Computed values

* HfNbAu (space group P4/nmm): hybrid DFT (HSE06) calculated VBM–CBM gap 0.0 eV
* ordered BiOBr0.5I0.5 (space group P4mm): HSEsol calculated VBM–CBM gap 2.2 eV [lab value: BiOBr0.5I0.5 (alloy, P4/nmm): band gap = 1.86 eV (optical absorption edge)]
* CaMg2ZnN (space group P4/mmm): hybrid DFT (HSE06) calculated VBM–CBM gap 0.0 eV
* MgB2S4 (space group I4/m), (101) surface, 12.3 Å film: PBEsol+D3 calculated VBM–CBM gap 2.4 eV
* HfZr3CN3 (space group P4mm), (110) surface, 4.6 Å film: DFT (r2SCAN) calculated VBM–CBM gap 0.0 eV
* Ta5Ga3 (space group I4/mcm), (100) surface, 10.2 Å film: HSE12s calculated VBM–CBM gap 0.0 eV
* AgCdInS3 (space group Cm), (010) surface, 8.1 Å film: EV93 calculated VBM–CBM gap 1.7 eV
* ordered Ge2.5Si1.5C (space group Imm2), (100) surface, 3.6 Å film: DFT-PBEsol calculated VBM–CBM gap 0.0 eV